[RPBE] RbCdF3 [Pm-3m], -2.25% biaxial strain in the (110) plane: strain energy = 5.435 meV per atom, mean in-plane stress σ_∥ (positive = tensile) = -1.866 GPa
[DFT-LDA] PdPtNi2O4 [C2/m]: minimum first-shell coordination distance d_min of Pd = 1.968 Å, longest Pd bond length in the first coordination shell = 1.968 Å
[DFT (r2SCAN)] wurtzite GaAs [P6_3mc], -1.5% [11-20] uniaxial strain: volume per atom = 22.7 Å³ per atom [measured: unstrained GaAs (F-43m): volume = 22.59 Å³/atom (diffraction)]
[LDA+U] HfTiO4 [I-4m2], +2% (001) biaxial strain, out-of-plane dimension fixed: strain energy = 15.10 meV per atom, mean in-plane stress σ_∥ (positive = tensile) = 9.238 GPa
[rev-vdW-DF2] TaNbMo2S8 [Imm2], ε_biax = -1% in the (010) plane (remark: doubtful): N(E) within ~0.4 eV of E_F = 0.343 states/eV per atom
[PBE+D3(BJ)] CaInNH2 [P-6m2]: ρ_calc = 2.929 g/cm3, ⟨d_NN⟩ = 2.190 Å, unit-cell edge length a = 3.534 Å, c-axis lattice parameter = 8.961 Å, mean distance between the indium site and the 3 closest atoms = 2.040 Å
[DFT (r2SCAN)] Ta2Nb2CN3 [I4/mmm], external pressure of 7.5 GPa: N(E) within ~0.2 eV of E_F = 0.436 states/eV per atom
[HSE06@PBE] MgCdAs2O7 [C2]: calculated smallest direct gap = 4.375 eV
[DFT-LDA] rock-salt YN, ε_biax = +0.8% in the (001) plane (remark: doubtful: the gap is so narrow that the bands may be crossed or inverted): calculated smallest direct gap = 0.501 eV [measured: unstrained YN (Fm-3m): smallest direct gap = 1.45 eV (powder, optical absorption edge)]
[DFT-LDA] Ta2O5 [Pmm2]: formation energy per atom = -3.25 eV atom⁻¹ [measured: Ta2O5 (phase not stated): formation enthalpy = -2090 kJ/mol (298 K)]
[DFT (PBEsol)] Ti2HfCN2 [Imm2], +0.5% uniaxial strain along [100]: unit-cell edge length a = 3.095 Å, b lattice parameter = 4.333 Å, c-axis lattice parameter = 9.230 Å, ρ_calc = 8.431 g/cm3, ⟨d_NN⟩ = 2.137 Å, minimum first-shell coordination distance d_min of Hf = 2.166 Å
[DFT (PBE)] Ag2Cd [Immm], ε_biax = -2.4% in the (001) plane (remark: doubtful): strain energy = 7.167 meV per atom
[PBE+D3(BJ)] Zn4S3Te [Cm], external pressure of 8 GPa: orientationally averaged effective hole mass (harmonic average) = 0.345 m_e
[PBE+D3(BJ)] TiSSe [P-3m1], +1% uniaxial strain along [1-100]: N(E) within ~0.2 eV of E_F = 0.276 states/eV per atom, strain energy = 0.598 meV per atom, uniaxial stress (+ tensile, − compressive) = 1.221 GPa
[AM05] GaAl5N6 [R3]: volume per atom = 10.6 Å³ per atom
[DFT (PBEsol)] ScAlN2 [P3m1] (remark: doubtful): orientationally averaged effective hole mass (harmonic average) = 7.827 m_e
[PBE+D3(BJ)] WMoS4 [P2_1/m]: formation energy per atom = -0.79 eV atom⁻¹
[MACE-MPA-0 (machine-learned potential)] Rb2OsBr6 [Fm-3m] (remark: without LO-TO splitting): highest Γ-point phonon frequency = 202 1/cm
[DFT (PBEsol)] HfGeTiSiO8 [I-4m2], at 20 GPa: calculated bandgap energy = 1.89 eV
[DFT (PBE)] Ni4SeTe3 [P-6m2]: unit-cell edge length a = 3.952 Å, c-axis lattice parameter = 10.49 Å, ρ_calc = 8.151 g/cm3, ⟨d_NN⟩ = 2.604 Å
[DFT (PBE)] PtCuAl2 [P-3m1] (remark: doubtful: it includes the strain energy of another functional's geometry): formation energy per atom = -0.47 eV atom⁻¹
[DFT (PBE)] Mg2STe [P4/mmm], external pressure of 8 GPa (remark: doubtful): orientationally averaged effective hole mass (harmonic average) = 0.361 m_e
[DFT (r2SCAN)] Ga4AlP5 [R3m]: electron effective mass m* = 0.35 m_e
[DFT (PBEsol)] Sc2AsPO8 [I-4m2], ε_biax = +1.5% in the (001) plane: orientationally averaged effective hole mass (harmonic average) = 2.839 m_e, strain energy = 3.365 meV per atom, mean in-plane stress σ_∥ (positive = tensile) = 3.353 GPa